Computed values

At the BEEF-vdW level, tetragonal Pt₂ZrMgSr (I-4m2, No. 119) shows a volume of 23.4 A^3/atom.

According to vdW-DF, cubic RhYLiP (F-43m, No. 216) has a volume of 16.5 A^3/atom.

At the r²SCAN level, hexagonal delafossite CuScO₂ (uniaxial strain ε = -2% along [0001]) shows a volume of 12.6 A^3/atom. In the lab, unstrained CuScO2 (P63/mmc) shows a volume of 12.78 Å³/atom (200 K, diffraction).

According to PET-MAD-S 1.6 (machine-learned potential), trigonal ordered K₀.₅Li₀.₅BeAs (P-3m1, No. 164) has a volume of 19.1 A^3/atom.

At the rev-vdW-DF2 level, tetragonal MgLuNO (P4/mmm, No. 123) ((110) in-plane biaxial strain of +2%) shows a volume of 12.4 A^3/atom.

At the r²SCAN level, rhombohedral Pb₂AgLiBr₆ (R3, No. 146) shows a volume of 31.0 A^3/atom.

According to WC, tetragonal NbZrCO (P4/mmm, No. 123) has a volume of 11.5 A^3/atom.

At the r²SCAN+SOC level, rutile stannic oxide shows a volume of 12.1 A^3/atom. In experiments on it, the volume is 11.91 Å³/atom (diffraction).

According to MS-PBEl, Sc2SnC (R-3m) has a volume of 18.5 A^3/atom.

At the HSE06 level, tetragonal ordered Sc₀.₅Ga₀.₂₅Al₀.₂₅N (P4/mmm, No. 123) (at 7.5 GPa) shows a volume of 9.9 A^3/atom.

At the SCAN level, cubic Ti₄O (Pm-3m, No. 221) shows a volume of 14.2 A^3/atom.

At the LDA level, tetragonal barium orthogermanate (Ba₂GeO₄) (I4/mmm, No. 139) shows a volume of 14.3 A^3/atom.

According to BEEF-vdW, tetragonal ordered Ta₀.₅Nb₀.₅Ru₃ (P4/mmm, No. 123) has a volume of 14.9 A^3/atom.

At the HSEsol+SOC level, rhombohedral SnPb₄Se₂Te₃ (R3m, No. 160) shows a volume of 30.5 A^3/atom.

At the r²SCAN level, In3Ga2P4As (Imm2) (-0.5% biaxial strain in the (001) plane) shows a volume of 23.8 A^3/atom.

At the r²SCAN level, hexagonal Ca₃NBi (P6₃/mmc, No. 194) shows a volume of 24.9 A^3/atom. In the lab, Ca3NBi (Pm-3m) shows a volume of 23.36 Å³/atom (diffraction).